CoNiGeSi (P2<sub>1</sub>), [010] axis strained uniaxially by +2% by PBEsol => calculated band gap E<sub>g</sub> 0.0 eV
Cd<sub>2</sub>SSe (R-3m), at 2 gigapascals by WC => calculated band gap E<sub>g</sub> 0.0 eV
WSSe (Cm), [010] axis strained uniaxially by +3% by rev-vdW-DF2 => calculated band gap E<sub>g</sub> 0.8 eV; vs observed: WSSe (P3m1): optical gap 1.9 eV (film, 1 layer, 0 K, photoluminescence)
BiAlO<sub>3</sub> (R3m) by LDA => calculated band gap E<sub>g</sub> 2.4 eV
Ti3C2Si (P63/mmc) by PBEsol => calculated band gap E<sub>g</sub> 0.0 eV; vs observed: band gap 0 eV (a metal, no gap)
indium monosulfide (InS) (P-6m2), (0001) plane strained biaxially by +3% by B3PW91 => calculated band gap E<sub>g</sub> 1.3 eV; vs observed: unstrained InS (orthorhombic, Pnnm): band gap 2.11 eV (single crystal, 10 K, optical absorption)
Rb<sub>2</sub>CaHfSe<sub>4</sub> (C2/m), under uniaxial strain of +3.6% in the [100] direction, other dimensions fixed by HSE06@PBE => calculated band gap E<sub>g</sub> 1.9 eV
CuAu-type InGaP<sub>2</sub>, under uniaxial strain of +1.5% in the [110] direction, other dimensions fixed by TASK => calculated band gap E<sub>g</sub> 2.0 eV; vs observed: unstrained InGaP2 (phase not stated): band gap 1.8 eV
Ag2Li2OI2 (I4/mmm) by HSE06@PBE => calculated band gap E<sub>g</sub> 2.2 eV
HfTiO4 (I-4m2), -0.75% biaxial strain in the (001) plane by LDA => calculated band gap E<sub>g</sub> 2.2 eV; vs observed: HfTiO4 (orthorhombic, Pbcn): optical gap 3.42 eV (film, annealed, indirect allowed transition, XPS Hf:Ti 0.38:0.62, optical absorption)
KYSn<sub>2</sub>O<sub>6</sub> (Amm2), relaxed from orthorhombic Amm2 by LDA => calculated band gap E<sub>g</sub> 1.1 eV
SnSi2O6 (C2), -2.25% biaxial strain in the (001) plane by HSE06@PBE => calculated band gap E<sub>g</sub> 5.2 eV
In<sub>3</sub>Al<sub>3</sub>P<sub>3</sub>Sb<sub>2</sub>As (Aem2) by r²SCAN => calculated band gap E<sub>g</sub> 0.2 eV
WMoSe<sub>3</sub>Te (P3m1) by PBE+D3(BJ) => calculated band gap E<sub>g</sub> 0.6 eV
HfZr<sub>3</sub>O<sub>8</sub> (Pm), (001) plane strained biaxially by +1.2% by HSE06@PBE => calculated band gap E<sub>g</sub> 6.2 eV
brannerite-type cadmium metavanadate (C2/m) by HSE06 => calculated band gap E<sub>g</sub> 3.5 eV